| crystal | space group | case | method | theoretical VBM–CBM gap [eV] | experiment |
|---|---|---|---|---|---|
| orthorhombic B4P3N | Imm2 | - | GFN1-xTB (tight binding) | 0.75 | - |
| tetragonal KMgAgTe2 | I-4m2 | - | LC-ωPBE | 6.72 | - |
| Ca2MgPAs | Cmc21 | - | HSE06 | 2.05 | - |
| cubic TiRhCuGa | F-43m | +1.2% biaxial strain in the (111) plane | HSE06 | 0.00 | - |
| tetragonal Ti2Pt2Ni2InAl | P-4m2 | at 9 GPa | HSE06 | 0.00 | - |
| tetragonal B2PAs | P-4m2 | at 12 GPa | PBEsol | 0.83 | - |
| rhombohedral tin diselenide | R-3m | - | r²SCAN+D3(BJ) | 0.58 | SnSe2 (1T layered hexagonal (trigonal), P-3m1): band gap 1.0 eV (optical absorption) |
| beta-HgS | F-43m | - | HSE06 | 0.36 | HgS (F-43m): optical gap 0.54 eV (film, absorption edge from transmission and reflection) |
| tetragonal MoGeSi | I4mm | - | PBEsol | 0.00 | - |
| orthorhombic calcium telluride | Pmmn | - | DD-RSH-CAM | 4.42 | CaTe (Fm-3m): optical gap 4.1 eV |
| hexagonal ordered Si0.5Ge0.5 | P-6m2 | - | WC | 0.24 | Si0.5Ge0.5 (alloy, amorphous): optical gap 1.45 eV (film, hydrogenated a-Si,Ge:H, about 50 at.% Ge, glow discharge, Tauc plot) |
| tetragonal ordered HgS0.2Se0.8 | I4/mmm | - | HSE06 | 0.00 | - |
| rhombohedral ZnIn4Sb4S | R3m | - | r²SCAN+rVV10 | 0.00 | - |
| cubic tin monoxide | P213 | - | HSE06 | 2.89 | SnO (P4/nmm): band gap 0.7 eV |
| monoclinic Ca4PCl5 | C2/m | +2% uniaxial strain along [100] | LDA | 1.77 | - |
| vacancy-ordered double perovskite rubidium hexachlorostannate | Fm-3m | - | RS-DDH | 5.48 | optical gap 4.42 eV (powder, diffuse reflectance) |